compound & symmetry & method & result & experiment \\
\hline
K13Fe4O17 & I-4, no. 82 & r²SCAN+U & maximum local magnetic moment 2.33 Bohr magnetons; μ0M 0.00 T; lowest energy among non-FM spin configurations, referenced to FM -2 meV per magnetic atom & - \\
PdAs2O6 & P-31m & DFT-HSE06 & formation energy per atom -1.02 eV/atom & - \\
ScCr6Ge6 & Amm2 & DFT-r2SCAN & net spin moment 0.00 Bohr magnetons per atom & - \\
K4NbSb3O12 & R-3m, no. 166 & DFT-r2SCAN & formation energy per atom -2.01 eV/atom & - \\
double perovskite Rb2NaInF6 & - & DFT-r2SCAN & shear modulus G 25 GPa; Young's modulus 64 GPa & - \\
perovskite rubidium calcium hydride & - & DFT-r2SCAN & mean atomic volume 18.4 A^3/atom & volume = 18.80 Å³/atom (diffraction) \\
BaMgB2O5 & C2, no. 5 & DFT-r2SCAN & mean atomic volume 13.1 A^3/atom & - \\
LaScMoO6 & P21212, no. 18 & r²SCAN+rVV10 & mean atomic volume 13.0 A^3/atom & - \\
LiFeF4 & P2/c & r²SCAN+U & formation energy per atom -2.82 eV/atom & - \\
Rb2CoPdF6 & P4/mmm, no. 123 & r²SCAN+U & density 4.98 g cm⁻³; E_compound − E_competing phases 8 meV per atom & - \\
Cs2PtO4 & I4/mmm, no. 139 & r²SCAN+rVV10 & net spin moment 0.00 Bohr magnetons per atom & - \\
PbCl2 (lead chloride) & P63mc, no. 186 & r²SCAN+rVV10 & formation energy per atom -1.38 eV/atom & PbCl2 (C23, Pnma): formation enthalpy = -359.1 kJ/mol (298 K) \\